At the evGW@r2SCAN level, chalcopyrite copper gallium ditelluride (-0.5% uniaxial strain along [110]) shows a theoretical direct gap Eg,dir of 1.168 eV. When unstrained CuGaTe2 (I-42d) is measured, the band gap is 1.24 eV (at about 300 K).
According to r2SCAN+D3(BJ), GaBN2 (space group P-6m2) (at 4 GPa) has a theoretical direct gap Eg,dir of 2.035 eV.
According to DFT-HSE06, orthorhombic Al4Se4TeS (space group Pmm2, #25) (-3% biaxial strain in the (100) plane) has a theoretical direct gap Eg,dir of 3.161 eV.
According to DFT-HSE06, monoclinic KHCl2 (space group P21/m, #11) has a theoretical direct gap Eg,dir of 6.736 eV.
According to DFT-HSE06, hexagonal AlB3N3P (space group P-6m2, #187) has a theoretical direct gap Eg,dir of 1.289 eV and a median energy of optical transitions of 6.776 eV.
According to GW (G0W0@HSE06), W3MoO12 (space group I4mm) (at 3 GPa) has a theoretical direct gap Eg,dir of 1.458 eV.
At the DFT-HSE06 level, orthorhombic CdCu2GeSe2Te2 (space group Fmm2, #42) (-2.4% uniaxial strain along [100], other dimensions held) shows a theoretical direct gap Eg,dir of 0.642 eV.
According to TASK, monoclinic gallium sesquisulfide (+3.6% biaxial strain in the (001) plane) has a theoretical direct gap Eg,dir of 3.123 eV. When unstrained Ga2S3 (Cc) is measured, the band gap is 2.8 eV.